First-principles data

At the rev-vdW-DF2 level, the nickel tin bromide NiSnBr6 (R3) shows an average electron effective mass of 2.34 m_0.
At the SevenNet-0 (machine-learned potential) level, the (010) surface plane of V-Mn compound V3Mn (Cmmm) (4.2 Å film) shows a surface formation energy of 3.20 J/m².
At the r²SCAN level, Hf on the Th site in half-Heusler SnPtTh (1 in 8) shows a cell parameter a of 6.745 Å, a mean dopant-site bond length (CN = 4) of 2.752 Å and a change in average atomic volume of -2.265 %.
According to LAK, the (001) surface of alpha-PbO2-type SnO2 (Pbcn) (7.9 Å film) has an IP of 7.54 eV. Experimentally, SnO2 (rutile, P42/mnm) has an ionisation energy of 8.5 eV.
At the r2SCAN+rVV10 level, Al2GaBN4 (Pm) shows a calculated max. energy gap near E_F of 2.679 eV and a calculated ε(lowest unoccupied) − ε(highest occupied) of 2.679 eV.
At the r²SCAN level, the (110) surface plane of ZB GaAs (10.0 Å film) (remark: doubtful: it includes the strain energy of another functional's geometry) shows a surface formation energy of 0.72 J/m². Experimentally, it has a surface energy of 0.86 J/m² (zinc-blende, (110) face).
At the PET-OMat-S (machine-learned potential) level, the (100) surface plane of Si2CGe (Pmn2_1) (6.7 Å film) shows a surface formation energy of 0.69 J/m².
At the GGA-PBEsol level, the neutral Ge self-interstitial in Ge2SSe (Cm) (36-atom cell) shows a max. displacement of host atoms of 0.952 Å.
According to r²SCAN, the (001) surface of CdSb (Pbca) (4.4 Å film) (remark: doubtful: it includes the strain energy of another functional's geometry) has a surface formation energy of 0.36 J/m².
According to r²SCAN, a sheet of Ga2SSe (remark: doubtful) has an E_vac − E_CBM of 3.71 eV.
At the GGA-PBEsol level, Zn on the Al site (4-fold site) in Ni-Al compound Ni2Al5 (I4/mmm) (4% Zn) shows a D(E) averaged from about 0.4 eV below to about 0.4 eV above E_F of 0.355 states/eV per atom.
According to PBEsol+D3, the (10-10) surface plane of gold copper antimonide AuCuSb2 (P-3m1) (11.1 Å film) has a calculated band gap E_g of 0.00 eV.